DFT results

At the PBE level, C54 titanium disilicide shows a density of states within about 0.2 eV of the Fermi level of 0.374 states/eV per atom.

According to optB86b-vdW, a (100) film of NiGe (about 8 Å thick, with Si for the outermost Ge) has a density of states within about 0.2 eV of the Fermi level of 0.528 states/eV per atom.

At the AM05 level, the (11-20) surface of PbGe (P3m1) (5.8 Å film) shows a density of states within about 0.2 eV of the Fermi level of 0.247 states/eV per atom.

According to AM05, PtNi (P-6m2) has a density of states within about 0.2 eV of the Fermi level of 1.742 states/eV per atom, a spin polarisation near the Fermi level of -74.78 % and a largest spin moment on one atom of 0.797 μB. In the lab, Ni0.5Pt0.5 (alloy, Fm-3m) shows an ordered moment of 0.28 μB (for Ni, magnetic diffuse neutron scattering).